crystal	symmetry	system	method	remark	result	experiment
InAl2As3	Cmc21	neutral As vacancy (next to 3 Al and 1 In), 36-atom cell	HSE06	doubtful: a hybrid seldom loses a moment, so this one has probably kept a false state from its start	computed widest gap near the Fermi level 1.212 eV; computed gap between filled and empty levels 0.000 eV; net spin moment of the cell 0.000 μB; largest spin moment on one atom 0.000 μB	-
tetragonal strontium titanium trioxide	I4/mcm	Ta on the Sr site, 1 in 8	r2SCAN	-	computed widest gap near the Fermi level 2.654 eV; computed gap between filled and empty levels 0.000 eV	undoped SrTiO3 (perovskite, I4/mcm): band gap 3.22 eV (single crystal, 8 K, photoluminescence)
ordered W0.5Mo0.5SSe	P-6m2	Te on the S site, 1 in 8	r²SCAN+D3(BJ)	-	computed widest gap near the Fermi level 0.740 eV; computed gap between filled and empty levels 0.740 eV	W0.5Mo0.5SSe (alloy, P63/mmc): optical gap 1.74 eV (nanostructure, UV-Vis absorbance)
CdZn5S4Te2	P3m1	neutral Zn vacancy (site 5 of 5), 36-atom cell	HSE06	-	computed widest gap near the Fermi level 1.750 eV; computed gap between filled and empty levels 0.000 eV	-
monoclinic digallium trisulfide	-	Cd on the Ga site (site 2 of 2), 1 in 12	HSE06	doubtful	computed widest gap near the Fermi level 2.026 eV; net spin moment of the cell 0.000 μB; largest spin moment on one atom 0.217 μB	undoped Ga2S3 (Cc): band gap 3.2 eV
BeAg2SiS4	I-4	Sb on the Si site, 1 in 5	HISS	doubtful	computed widest gap near the Fermi level 1.301 eV	-
CdHg2S2Se	Cmc21	Cl on the Se site, 1 in 6	HSE06	-	computed widest gap near the Fermi level 0.766 eV; computed gap between filled and empty levels 0.000 eV	-
cubic indium digermanate	-	As on the O site (4-fold site), 1 in 28	HSE06	doubtful: the cell isn't fully relaxed	computed widest gap near the Fermi level 1.336 eV; computed gap between filled and empty levels 1.336 eV; net spin moment of the cell 1 μB; largest spin moment on one atom 0.298 μB	undoped In2Ge2O7 (C2/m): band gap 4.43 eV
CdI2-type hafnium(IV) sulfide	-	-	DD-r²SCANH	-	computed widest gap near the Fermi level 2.101 eV; computed gap between filled and empty levels 2.101 eV	band gap 1.96 eV
Mg3Cd2ZnTe6	P-4m2	As on the Te site (site 2 of 3), 1 in 24	HSE06	doubtful	computed widest gap near the Fermi level 1.897 eV; net spin moment of the cell 1 μB; largest spin moment on one atom 0.299 μB	-
YSc2AlN4	R-3m	neutral N vacancy (next to 3 Sc and 3 Y), 32-atom cell	r2SCAN	-	computed widest gap near the Fermi level 0.557 eV; computed gap between filled and empty levels 0.000 eV	-
HfZr4Se10	C2/m	P substituting for Se (site 3 of 5), 1 in 30	r²SCAN+rVV10	-	computed widest gap near the Fermi level 0.532 eV; computed gap between filled and empty levels 0.000 eV	-
MgHg2Te3	Cm	-	PBEsol	-	computed widest gap near the Fermi level 0.312 eV; computed gap between filled and empty levels 0.312 eV	-
MgZn6Se7	R3m	neutral Se vacancy (site 1 of 7), 42-atom cell	r²SCAN0	-	computed widest gap near the Fermi level 3.254 eV; computed gap between filled and empty levels 3.254 eV	-
ordered Sn0.5Ge0.1Si0.4	Cm	-	r²SCAN+rVV10	-	computed widest gap near the Fermi level 0.551 eV; computed gap between filled and empty levels 0.551 eV	-
TaVO5	Pnma	Nb on the Ta site, 1 in 4	DD-r²SCANH	-	computed widest gap near the Fermi level 4.065 eV; computed gap between filled and empty levels 4.065 eV	-
CdHgZn5Te7	R3m	neutral Hg-on-Zn antisite defect (site 1 of 5), 42-atom cell	B3LYP	-	computed widest gap near the Fermi level 1.501 eV; computed gap between filled and empty levels 1.501 eV	-
Ga6PSb5	Pmm2	In substituting for Ga (site 3 of 4), 1 in 24	HSE06	-	computed widest gap near the Fermi level 0.552 eV; computed gap between filled and empty levels 0.552 eV	-
ordered In0.25Ga0.75N	P3m1	Sn on the Ga site (site 3 of 6), 1 in 18	LDA	doubtful	computed widest gap near the Fermi level 0.261 eV	In0.25Ga0.75N (alloy, wurtzite, P63mc): band gap 2.71 eV (film, spectroscopic ellipsometry)
ordered AlP0.2As0.4Sb0.4	R3m	-	HSE06	-	computed widest gap near the Fermi level 1.265 eV; computed gap between filled and empty levels 1.265 eV	-
AlSb	F-43m	Re substituting for Al, 1 in 16	TASK	-	computed widest gap near the Fermi level 1.194 eV; computed gap between filled and empty levels 1.194 eV	undoped AlSb (F-43m): band gap 1.6 eV
Mg5ZnO6	R32	-	AM05	-	computed widest gap near the Fermi level 2.819 eV; computed gap between filled and empty levels 2.819 eV	-
ordered Cd0.75Zn0.25Se0.25Te0.75	Pmm2	S on the Te site (next to 3 Cd and 1 Zn), 1 in 12	DD-RSH-CAM	-	computed widest gap near the Fermi level 1.781 eV; computed gap between filled and empty levels 1.781 eV	-
Na4OI2	I4/mmm	Se on the I site, 1 in 10	HSE06	-	computed widest gap near the Fermi level 3.304 eV; computed gap between filled and empty levels 0.000 eV; net spin moment of the cell 1 μB; largest spin moment on one atom 0.283 μB	-